{"compound": "Al4As3BSb2", "space_group": "Cm", "system": "lattice parameters set to Ga4BAs3Sb2 values", "method": "GW (G₀W₀@HSE06)", "calculated lowest direct bandgap [eV]": 1.606}
{"compound": "ordered GaP0.4As0.2Sb0.4", "space_group": "R3m", "method": "PET-MAD-S 1.6 (machine-learned potential)", "volume per atom [A^3/atom]": 24.1}
{"compound": "tetragonal silicon disulfide", "space_group": "I-42d", "method": "HSE12s", "calculated Eg [eV]": 4.28}
{"compound": "ordered Ga2SnTe0.5S0.5", "space_group": "I-4", "method": "PBEsol", "remark": "without LO-TO splitting", "highest-frequency Γ mode without LO–TO splitting [cm^-1]": 243}
{"compound": "HfCrSi2C4", "space_group": "P3m1", "system": "on the lattice of HfTaSi2C4", "method": "HSE06", "remark": "without LO-TO splitting", "highest-frequency Γ mode without LO–TO splitting [cm^-1]": 772}
{"compound": "Ge2PtS2Te", "space_group": "P3m1", "method": "PET-OMAD-S (machine-learned potential)", "volume per atom [A^3/atom]": 19.3}
{"compound": "Mo3S7SeSn", "space_group": "P3m1", "method": "r2SCAN+D3(BJ)", "mass per unit volume [g/cm³]": 5.093, "average nearest-neighbour interatomic distance [angstrom]": 2.457, "length of lattice vector a [angstrom]": 3.290, "lattice parameter c [angstrom]": 24.69, "mean Mo-site bond distance (CN = 6) [angstrom]": 2.446}
{"compound": "Ba2CuFO2", "space_group": "R-3m", "method": "TASK", "electron band mass [m_0]": 1.12}
{"compound": "GaK2Se6Tl", "space_group": "Cm", "method": "TPSS", "remark": "doubtful: it includes the strain energy of another functional's geometry", "formation energy from the elements [eV/atom]": -0.52}
{"compound": "Cl6SnZr", "space_group": "R-3", "system": "uniaxially strained by +1.6% along [0001], zero transverse strain", "method": "HSE06", "remark": "without LO-TO splitting", "highest-frequency Γ mode without LO–TO splitting [cm^-1]": 325}
{"compound": "Al4As2PSb", "space_group": "I-4", "method": "PET-OMAD-S+D3(BJ) (machine-learned potential)", "formation energy from the elements [eV/atom]": -0.29}
{"compound": "As3Ca4Cs", "space_group": "P4/mmm", "method": "PET-OMAD-S (machine-learned potential)", "volume per atom [A^3/atom]": 34.5}
{"compound": "C3GeSi2", "space_group": "Cm", "system": "biaxially strained by -1% in the (001) plane", "method": "vdW-DF2", "volume per atom [A^3/atom]": 11.8}
{"compound": "Gd3Na2InS6", "space_group": "C2/m", "method": "PBEsol", "remark": "doubtful", "electron band mass [m_0]": 8.25}
{"compound": "ordered In0.25Al0.75N", "space_group": "P3m1", "method": "MS2", "calculated Eg [eV]": 1.52}
{"compound": "nickel monoboride", "space_group": "Pnma", "method": "SevenNet-0 (machine-learned potential)", "lowest ω_opt(Γ) (< 0 if imaginary) [cm^-1]": 93.06}
{"compound": "Ti8PbGe3", "space_group": "Imm2", "method": "PBEsol", "lowest ω_opt(Γ) (< 0 if imaginary) [cm^-1]": 90.36}
{"compound": "silicon carbide", "space_group": "P-6m2", "system": "uniaxial [11-20] strain of -0.5%", "method": "GFN1-xTB (tight binding)", "volume per atom [A^3/atom]": 15.9, "measured": "unstrained SiC (R3m): volume = 10.34 Å³/atom (diffraction)"}
{"compound": "BrCl4ITl2Zr", "space_group": "Cm", "method": "WC", "remark": "doubtful", "reciprocal of the direction-averaged inverse hole effective mass [m_0]": 1.268}
{"compound": "AsLaRh2Si", "space_group": "I4mm", "method": "AM05", "volume per atom [A^3/atom]": 17.4}
{"compound": "CuMgO2", "space_group": "Cmme", "method": "PBEsol+DMFT", "calculated Eg [eV]": 2.65}
{"compound": "HfNbO6W", "space_group": "P312", "method": "PBEsol", "remark": "doubtful: the cells may be in different spin or electronic states, so their differences needn't come from the stated change", "average nearest-neighbour interatomic distance [angstrom]": 2.006}
{"compound": "Hg2Se3Te3Zn4", "space_group": "P3m1", "method": "PBEsol", "Voigt–Reuss–Hill shear modulus [GPa]": 19.93, "VRH Young's modulus [GPa]": 52.96, "elastic stiffness constant C11 [GPa]": 80.34, "elastic stiffness constant C12 [GPa]": 37.10, "elastic stiffness constant C13 [GPa]": 33.93, "elastic stiffness constant C33 [GPa]": 94.48}
{"compound": "wurtzite indium phosphide", "space_group": "P63mc", "method": "PET-MAD-S 1.6 (machine-learned potential)", "remark": "without LO-TO splitting", "highest-frequency Γ mode without LO–TO splitting [cm^-1]": 322, "measured": "InP (zincblende, F-43m): highest zone-centre phonon = 308.2 cm⁻¹ (4.2 K, quoted from earlier work)"}